DFT results

compound  space group  theory  remark  E_form [eV/atom]  measured
ZrIrSn  P-62c  r2SCAN  -  -0.83  -
2H-MoSe2  P63/mmc  HSE06  -  -0.76  formation enthalpy -234.4 kJ/mol (298 K, fluorine combustion calorimetry)
alpha-ThSi2-type LaSi2  I4_1/amd  r²SCAN0  -  -0.73  formation enthalpy -183 kJ/mol (298 K)
Cs2CuNbSe4  Fddd  HSE06+D3  -  -1.08  -
L12 AlZr3  -  PBE+D3  -  -0.32  -
Cs2Sb (cesium antimonide)  Pnma  RPBE  it relaxed far from the starting structure  -0.36  -
BeSO4  I-4  PBE  -  -1.81  formation enthalpy -288.05 kcal/mol (α, 298 K)
chalcopyrite InLiTe2  I-42d  r²SCAN+rVV10, corrected for spin-orbit coupling  -  -0.74  -
inverse spinel Fe2CuO4  Imma  BLYP  -  -1.17  Fe2CuO4 (α): formation enthalpy -967.97 kJ/mol (298 K)
Tl2TeI6  P2_1/c  r²SCAN+rVV10  -  -0.42  -
Sc5Ga3 intermetallic  P6_3/mcm  PET-OMATPES (a learned potential that was trained on r²SCAN), at its own relaxed structure and not DFT's  -  -0.59  formation enthalpy -475.2 kJ/mol (powder, 298 K, direct synthesis calorimetry)
Na2W2O7 (sodium tungsten oxide)  Cmce  HSEsol  -  -2.19  formation enthalpy -574.8 kcal/mol, or -2.266 eV/atom (298 K)
orthorhombic perovskite FeSmO3  -  B3LYP  -  -2.81  formation enthalpy -1355 kJ/mol, or -2.809 eV/atom (298.15 K, solid-state electrochemical cells and DSC)
CsAg5Te3 (cesium silver telluride)  P4_2/mnm  PBE0  -  -0.43  -
D022 Al3Nb  I4/mmm  SCAN  -  -0.47  -
LuCd4O10B3  Cm  revPBE  -  -1.88  -
hexagonal LaBr3  P6_3/m  SCAN  -  -2.28  formation enthalpy -907.3 kJ/mol (powder, 298.15 K, solution calorimetry in HCl)
BaHgSe2 (barium mercury selenide)  Pmc2_1  AM05  -  -1.17  -
alpha-B6O  -  LAK  -  -0.75  -
LaPt  Cmcm  HSE06  -  -1.28  formation enthalpy -199 kJ/mol (298 K, high temperature calorimetry)
hexagonal Sc3In  P63/mmc  vdW-DF3-opt2  -  -0.32  -
NaH3Se2O6  P2_1/c  PBE+D3  -  -1.08  formation enthalpy -1316.6 kJ/mol (single crystal, 298.15 K, solution/reaction calorimetry)
alpha-Mg3Sb2  -  PBE  -  -0.37  formation enthalpy -68.1 kcal/mol
calcite-type VBO3  -  PBE+D3  -  -2.31  -